* Co4GeSi3 (Pm, #6), under an applied pressure of 16 GPa: DFT (PBE) net magnetic moment μ 0.12 μB per atom
* CoMnP (P-62m, #189): DFT (PBEsol) mean density of states in a window of roughly ±0.2 eV centred on EF 0.599 states/eV per atom, spin polarization ratio near the Fermi energy -20.87 %, highest spin moment of any atom 2.608 Bohr magnetons
* CdGa2S4 (Fd-3m): AM05 electron effective mass m* 0.11 m0 [observed: CdGa2S4 (I-4): electron mass = 0.19 m_e (single crystal, in the basal plane, 10 K, analysis of measured exciton spectra)]
* HfTiAg (I4mm), +1% biaxial strain in the (100) plane: revPBE mean density of states in a window of roughly ±0.2 eV centred on EF 0.509 states/eV per atom, Fermi-surface average of vF 3.986 10⁵ m/s
* In3PAsSb (Imm2, #44): DFT (PBEsol) (remark: without LO-TO splitting) maximum zone-center phonon frequency (no LO-TO splitting) 285 1/cm
* B2 CaCd (Pm-3m, #221): PET-MAD-S 1.6 (machine-learned potential) average volume per atom 27.7 Å^3/atom
* Cd5HgSe3Te3 (Cm), +1% uniaxial strain along [100]: DFT (PBEsol) average volume per atom 31.4 Å^3/atom
* Sn2SSe, 2D slab, uniaxial ε = -1.2% along the shortest lattice translation: HSE06@PBE calculated E_gap 1.20 eV
* InS (C2/m, #12): PBE+D3(BJ) average volume per atom 23.0 Å^3/atom [observed: InS (Pnnm): volume = 23.29 Å³/atom (diffraction)]
* SrFeO2 (P4/mmm, #123): SevenNet-l3i5 (machine-learned potential) average volume per atom 14.4 Å^3/atom [observed: volume = 13.84 Å³/atom (diffraction)]
* Pb2ScTaS6 (C2/m, #12): PBE0 calculated Eg^dir 2.154 eV
* FeCl2 (P42/mnm), -1.6% biaxial strain in the (001) plane: DFT (PBE) (remark: not the ground state) calculated E_gap 0.00 eV
* SiS2-type BeCl2, biaxial ε∥ = +1%, (100) plane: DFT-LDA hole effective mass (harmonic mean over directions) 2.977 m0
* δ-TiN: DFT (PBE) formation energy per atom -1.70 eV per atom [observed: formation enthalpy = -336 kJ/mol, or -1.74 eV/atom (NaCl type, 298 K)]
* SiO2 (P6222, #180): PBE+D3(BJ) formation energy per atom -2.82 eV per atom [observed: SiO2 (α-quartz): formation enthalpy = -910.7 kJ/mol (298 K, assessed for consistency with phase equilibria)]
* Pb2SeTe (R-3m, #166): DFT (PBE) average volume per atom 32.4 Å^3/atom